DFT results

tetragonal Bi2O2Se in I4/mmm, (1 0 1) facet, 3.7 Å thick film by GGA-PBE => ionization energy 5.08 eV [measured: Bi2O2Se (I4/mmm): ionisation energy 5.1 eV (n-type, valence band level)]
ZrPtS2Se2, I on the S site (next to 1 Pt and 2 Zr) in a sheet, with 8.33% iodine by GGA-PBE (remark: doubtful) => ionization energy 5.47 eV
cubic Mg2Si, (1 1 1) facet, 14.6 Å thick film by GGA-PBE => ionization energy 3.26 eV
orthorhombic SiO2 in C2221, (1 1 0) facet, 8.8 Å thick film by GGA-PBE => ionization energy 7.13 eV [measured: SiO2 (amorphous): ionisation energy 9.4 eV]
In2CTe in R3m, (11-20) surface, 4.0 Å film by PBE+D3(BJ) => ionization energy 5.01 eV
Sb2Te3, sheet by HSE06 hybrid DFT => ionization energy 5.30 eV
orthorhombic Li2AgCl3 in Immm, (0 1 0) facet, 7.9 Å thick film by GGA-PBE => ionization energy 5.54 eV
monoclinic In3Ga3Se2Te4 in Cm, sheet, 2 ML by r2SCAN+D3(BJ) (remark: doubtful) => ionization energy 5.29 eV
trigonal Ga2AlSb3 in P3m1, (11-20) facet, 4.4 Å thick film by r2SCAN meta-GGA => ionization energy 5.14 eV
α-PbO in P4/nmm, sheet, layer count 1 by DFT-LDA => ionization energy 4.93 eV
W2MoS6 in Cm, sheet, 1 layer by WC => ionization energy 5.93 eV
orthorhombic GaAl2AsSb2 in Imm2, (0 1 0) facet, 6.4 Å thick film by GGA-PBEsol => ionization energy 4.87 eV
MgSiAs2 in Pna21, (010) surface, 4.2 Å film by GGA-PBE => ionization energy 5.53 eV
GaAlTe2 in P3m1, sheet, 2 layers by PBE+D3(BJ) (remark: doubtful) => ionization energy 4.65 eV
rhombohedral ordered Mg2Si0.5Ge0.5 in R-3m, (11-20) facet, 4.5 Å thick film by HSE06 hybrid DFT => ionization energy 3.97 eV
rhombohedral BiSbS3 in R3m, sheet, 3 ML by HSE06 hybrid DFT (remark: doubtful) => ionization energy 5.93 eV
R8 Ge in R-3, (11-20) facet, slab thickness 17.3 Å, H-passivated by GGA-PBE => ionization energy 4.05 eV
trigonal SrMg2FeH8 in P-3m1, (10-10) facet, 7.8 Å thick film by MS2 (remark: doubtful) => ionization energy 4.40 eV
tetragonal ordered Ga0.4Al0.6As in I-4m2, (1 0 0) facet, 8.1 Å thick film by rSCAN => ionization energy 5.54 eV
CuPt-ordered InSb0.5As0.5 in R3m, (11-20) facet, 8.9 Å thick film by DFT-LDA => ionization energy 4.92 eV
trigonal ordered CuIn0.5Al0.5Se2 in P-3m1, (11-20) facet, 5.9 Å thick film by GGA-PBE => ionization energy 5.49 eV
rhombohedral WS2, sheet, 5 ML by PBE+D3(BJ) (remark: doubtful) => ionization energy 5.15 eV [measured: WS2 (R3m): ionisation energy 5.74 eV (film, 1 layer)]
orthorhombic ordered PbZr0.5Ti0.5O3 in Amm2, (0 1 0) facet, 4.0 Å thick film by GGA-PBEsol => ionization energy 5.00 eV
PbSnO2 in P4/nmm, sheet, 2 layers by r2SCAN+rVV10 => ionization energy 3.47 eV
tetragonal ordered MgSn0.5Si0.5N2 in I-4, (1 0 0) facet, 4.7 Å thick film by PBE+D3 => ionization energy 4.26 eV
SnPtTeSSe2, sheet by GGA-PBE (remark: doubtful) => ionization energy 5.29 eV
ZrO2, (100) film, ≈8 Å thick, O → S substitution at the outermost O sites by r2SCAN+rVV10 => ionization energy 6.89 eV
tetragonal ordered Sc0.5Al0.5N in I41/amd, (0 0 1) facet, 6.3 Å thick film by rev-vdW-DF2 => ionization energy 4.03 eV
trigonal MgZn2Te3 in P3m1, (11-20) facet, 8.7 Å thick film by GGA-PBEsol => ionization energy 5.42 eV
zinc-blende CdTe in F-43m, (110) surface, 13.8 Å film by r2SCAN meta-GGA => ionization energy 5.49 eV [measured: ionisation energy 5.8 eV ((110) face)]
ZnO, (10-10) facet, 5.7 Å thick film by GGA-PBEsol => ionization energy 6.09 eV [measured: ionisation energy 8 eV ((10-10) face)]
rhombohedral GaAsP2Se6 in R3, sheet, layer count 1 by HSE06@PBE => ionization energy 5.54 eV